As1 Au1 Cs1 K1 (Ama2)
functional: SCAN+rVV10
volume: 32.9 Å³ per atom

Cu1 Sr1 (R-3m)
functional: PET-MAD-S 1.6 (machine-learned potential)
volume: 31.3 Å³ per atom

BCT-zinc oxide
functional: PBEsol+D3(BJ)
volume: 12.1 Å³ per atom
expt.: ZnO (P63mc): volume = 11.90 Å³/atom (298 K, diffraction)

Pb1 S5 Sn4 (R-3m)
functional: HSE06
volume: 24.9 Å³ per atom

Al3 As3 In1 Sb1 (P3m1), ε_biax = +3% in the (10-10) plane
functional: N12
volume: 26.2 Å³ per atom

AgCuIn2Te4 (I-4), at 4 GPa
functional: PET-MAD-S 1.6 (machine-learned potential)
volume: 29.8 Å³ per atom

ScTiRh4Ge4 (Cmmm)
functional: r2SCAN
volume: 16.2 Å³ per atom

Cu1 Pd2 Sc3 (P4/mmm)
functional: HSE03
volume: 17.8 Å³ per atom

double perovskite cesium sodium yttrium chloride
functional: HSE06
volume: 31.8 Å³ per atom
expt.: volume = 30.97 Å³/atom (diffraction)

In1 Li5 O4 (C2/m)
functional: r2SCAN
volume: 10.6 Å³ per atom

ZrAlB4 (Pmmm), 1 + 1 superlattice
functional: PET-MAD-S 1.6 (machine-learned potential)
volume: 9.7 Å³ per atom

Hg1 In4 Se1 Te2 (P2/m)
functional: PBEsol
volume: 27.3 Å³ per atom